crystal  symmetry  functional  calculated VBM–CBM gap [eV]  experimental value
In2 Se3  Cc  HSE06 hybrid DFT  1.48  In2 Se3 (alpha, layered rhombohedral (3R), R3m): band gap 1.4 eV (photoluminescence)
tetragonal TlS  I4/mcm  G0W0 with spin-orbit coupling  1.33  band gap 0.94 eV (thermal gap from electrical transport)